First-principles data

Within r2SCAN, Ta₂Nb₃C₅ in C2/m (cell parameters taken from Ta₂Nb₃N₅) is found to have a density of states within about 0.2 eV of the Fermi level of 0.309 states/eV per atom. Ta₄Nb₂N₃ in Cm (+1% isotropic strain within the (001) plane) was studied in rSCAN, where its density of states within about 0.2 eV of the Fermi level equals 0.349 states/eV per atom. A two-dimensional (2D) nanosheet of WNbS₄ was studied in revPBE, where its density of states within about 0.2 eV of the Fermi level equals 0.440 states/eV per atom. AgCu₂Ge in Pm (cell parameters taken from AgCu₂Sn) was studied in r2SCAN, where its density of states within about 0.2 eV of the Fermi level equals 0.284 states/eV per atom. Within SCAN, Zr₂CSn MAX phase (+1.5% (0001) biaxial strain, out-of-plane dimension fixed) is found to have a density of states within about 0.2 eV of the Fermi level of 0.372 states/eV per atom. Within vdW-DF, manganese(II) telluride in P6₃/mmc (external pressure of 1 GPa) (remark: doubtful) is found to have a density of states within about 0.2 eV of the Fermi level of 0.229 states/eV per atom. Nb₃V₂N₅ in R-3m was studied in PBE, where its density of states within about 0.2 eV of the Fermi level equals 0.609 states/eV per atom. Within LDA, Ag3Sb in Pmm2 (-1.6% uniaxial strain along [100]) is found to have a density of states within about 0.2 eV of the Fermi level of 0.268 states/eV per atom, a mean Fermi velocity of 9.495 10⁵ m/s, an energy relative to the unstrained cell of 1.566 meV/atom and a uniaxial stress, positive in tension of -1.421 GPa. Within r2SCAN, Cd₂CuGeO₄ in Cm (cell parameters taken from Mg₂CuGeO₄) (remark: doubtful: a control may not isolate what it is meant to, or may not be quite as described) is found to have a density of states within about 0.2 eV of the Fermi level of 0.082 states/eV per atom. Within WC, aluminium antimonide in Cmcm is found to have a density of states within about 0.2 eV of the Fermi level of 0.334 states/eV per atom and a mean Fermi velocity of 8.466 10⁵ m/s. Within PBE, copper indium selenide in R3m is found to have a density of states within about 0.2 eV of the Fermi level of 0.151 states/eV per atom and a mean Fermi velocity of 2.864 10⁵ m/s. FeCoSi4 in R-3m (at 10 GPa) was studied in rev-vdW-DF2, where its density of states within about 0.2 eV of the Fermi level equals 0.563 states/eV per atom. Within PBE, Mo₃Ga in Pm-3n (cell parameters taken from V₃Ga) is found to have a density of states within about 0.2 eV of the Fermi level of 0.387 states/eV per atom. α-cobalt metal in P6₃/mmc (+1.6% (0001) biaxial strain, out-of-plane dimension fixed) was studied in WC, where its density of states within about 0.2 eV of the Fermi level equals 0.838 states/eV per atom, its spin polarisation near the Fermi level equals -63.54 % and its largest spin moment on one atom equals 1.622 μB. In the lab, unstrained Co (P63/mmc) shows an ordered moment of 1.71 μB (powder, for Co). D023 HfAl3 in I4/mmm (+0.75% biaxial strain in the (100) plane) was studied in vdW-DF-cx, where its density of states within about 0.2 eV of the Fermi level equals 0.285 states/eV per atom. Within revPBE, β-divanadium nitride in P-31m (uniaxial strain ε = +0.5% along [11-20]) is found to have a density of states within about 0.2 eV of the Fermi level of 0.547 states/eV per atom.